With rev-vdW-DF2, we obtain for Cs$_2$NaSbF$_6$ (No. 225) a magnetization M of 0.00 μB per atom.

Calculations on PdPt3Th2Se8 (P-1) with r2SCAN+rVV10 yield a bulk modulus K of 81 GPa.

Calculations on RhBO3 (R-3c) with r²SCAN yield a mean linear thermal expansion coefficient at 300 K within the full quasi-harmonic approximation (r2SCAN) of 4.5 10⁻⁶/K, a fraction of the positive contribution to thermal expansion canceled by modes with negative Grüneisen parameters at 300 K (r2SCAN) of 0.00 %, a min. directional CLTE (r2SCAN, 300 K) of 1.0 10⁻⁶/K and a largest principal thermal expansion coefficient at 300 K calculated with r2SCAN of 11.2 10⁻⁶/K.

Calculations on LaRu2Al2B (P4/mmm) with r²SCAN yield a mass per unit volume of 6.69 g/cm^3, a formation energy ΔE$_{cp}$ relative to the most competing phases of -28 meV atom⁻¹, an E$_{coh}$ of 5.66 eV/atom and a N(E$_F$) of 0.32 per eV per atom.

With r²SCAN, we obtain for V2W2O11 (P-1) (remark: without LO-TO splitting) a top zone-centre optical mode of 1076 1/cm.

With r2SCAN+U, we obtain for PuWO$_6$ (No. 148) a magnetization M of 0.00 μB per atom.

With HSE, we obtain for CaSn$_4$Te$_5$ (No. 87) a theoretical lowest direct bandgap of 0.95 eV.

With HSE, we obtain for ordered Ba$_3$Sr$_{1.5}$Ca$_{0.5}$Ge$_2$N$_6$ (No. 1) a cell volume per atom of 18.8 Å3/atom.

Calculations on Sr2Zr7O16 (R-3) with r2SCAN, of the electrons alone, at long wavelengths yield a n$_{max}$ − n$_{min}$ of 0.038 and an index of refraction (n) of 2.115.

Calculations on Li$_2$HgSiSe$_4$ (No. 121) with HSE yield a theoretical bandgap of 2.17 eV.

Calculations on CsCu$_2$VTe$_4$ (No. 40) with r2SCANh yield an E$_{form}$ of -0.60 eV/atom.

With HSE, we obtain for TlYTe2 (R-3m) a theoretical bandgap of 1.01 eV.

Calculations on Ag2NiGa2Te5 (C2) with HSE yield a theoretical bandgap of 1.05 eV.

Calculations on Tl$_2$SrSb$_4$Si$_4$O$_{20}$ (No. 162) with r2SCAN+rVV10 yield a bulk modulus K of 53 GPa.

Calculations on CuCrSe$_2$ (No. 160) with HSE yield a theoretical lowest direct bandgap of 1.72 eV.

With DD-r2SCANH with spin-orbit coupling, we obtain for BaCN2 (Pnma) a lowest direct band-to-band transition energy minus band gap in DD-r2SCANH of 0.06 eV.

Calculations on a (110)-oriented PtSiS surface (No. 198) with r²SCAN yield a surface energy σ of 1.52 J/m².

When MnTe (P63/mmc) is measured, the thermal conductivity is 0.013 W/(cm K) (298 K, stoichiometric). With r2SCAN+rVV10, we obtain for zinc-blende MnTe (remark: without scattering by spins) a phononic thermal conductivity κ$_{ph}$ parallel to the crystallographic a axis at 300 K from the BTE at the r2SCAN level of 9.37 W m-1 K-1, a b-axis lattice thermal conductivity at 300 K from the Boltzmann transport equation with r2SCAN of 9.37 W m-1 K-1, a c-axis κ$_{lat}$ at 300 K from first-principles Boltzmann transport (r²SCAN) of 9.37 W m-1 K-1, a lattice contribution to the thermal conductivity at 300 K (directional average, single isotope per element, r2SCAN + BTE) of 9.61 W m-1 K-1 and a lattice contribution to the thermal conductivity at 300 K, maximized over direction (Boltzmann equation, r2SCAN functional) of 9.37 W m-1 K-1.

Experimentally, ZnAl2O4 (Fd-3m) has a thermal conductivity of 27.3 W/(m K) (ceramic, 97.0% dense, xenon flash). With Boltzmann equation in PET-MAD, on a structure that the potential relaxed and DFT didn't, we obtain for ZnAl2O4 (Fd-3m) (temperature: 300) a coherence fraction κ$_C$/κ$_L$ at 300 K (MLIP, BTE) of 3.44 %, a relative weight of the four-phonon channel in the scattering of phonons that carry heat, from MLIP-based Boltzmann transport at 300 K of 2.4 %, a Λ$_{50}$ at 300 K (phonon BTE, MLIP) of 82.5 nm, a phonon thermal conductivity along a at 300 K from the BTE with MLIP force constants of 25.83 W m-1 K-1, a lattice contribution to the thermal conductivity along b at 300 K (Boltzmann transport, ML interatomic potential) of 25.83 W m-1 K-1 and a lattice contribution to the c-axis thermal conductivity at 300 K from Boltzmann transport theory with a machine learning potential (MLP) of 25.83 W m-1 K-1.

Calculations on CuNbO$_3$ (No. 161) with r2SCAN, an upper bound yield an E$_{nonpolar}$ − E$_{polar}$ of 1.9 meV atom⁻¹ and an energy barrier for polarization reversal of 1.9 meV atom⁻¹.

Calculations on ordered Ga$_{0.25}$Al$_{0.75}$As (No. 121) with r²SCAN yield a cell volume per atom of 22.9 Å3/atom.

Calculations on BaAg$_2$GeTe$_4$ (No. 121) with HSE yield a magnetization M of 0.00 μB per atom.

With r²SCAN, we obtain for beta-InI$_3$ a magnetization M of 0.00 μB per atom.

With r²SCAN, we obtain for TiFeRhAl (P42/mmc) an E$_{form}$ of -0.72 eV/atom.

With r²SCAN, we obtain for a (10$\bar{1}$4)-oriented Nd$_3$Dy$_3$Pb$_2$C$_2$ surface (No. 166) a surface energy σ of 1.18 J/m².

With r²SCAN, we obtain for a (001)-oriented PrOs$_2$Si$_2$ surface (No. 139) a surface energy σ of 1.54 J/m².

When CsIO3 (phase not stated) is measured, the density is 4.99 g/cm³ (X-ray density, X-ray diffraction). With r²SCAN, we obtain for CsIO$_3$ (No. 108) a mass per unit volume of 4.96 g/cm^3, a formation energy ΔE$_{cp}$ relative to the most competing phases of -82 meV atom⁻¹ and an E$_{coh}$ of 3.11 eV/atom.

Calculations on TiH$_2$ (No. 166) (spin-orbit: if heavy) with anisotropic Eliashberg theory in r2SCAN yield an anisotropic Migdal–Eliashberg critical temperature T$_c$ (r²SCAN, SOC-corrected where applicable) of 0.6 K.

With r²SCAN, we obtain for CuAlSi$_2$As$_4$ (No. 112) a cell volume per atom of 21.1 Å3/atom.

With r²SCAN, we obtain for Th$_5$SnSi$_2$ (No. 140) a theoretical bandgap of 0.00 eV.

When TiO2 (P42/mnm) is measured, the volume is 10.41 Å³/atom (diffraction). With r2SCAN+U, we obtain for rutile TiO$_2$ a cell volume per atom of 10.4 Å3/atom.

Calculations on Cu$_7$Ni$_2$Te$_{12}$ (No. 162) with r2SCAN, intrinsic part, bands filled at 300 K yield a spin Hall conductivity (r2SCAN) of 818 ħ/e S/cm and a r2SCAN spin Hall conductivity with spin polarization parallel to the spin current of 302 ħ/e S/cm.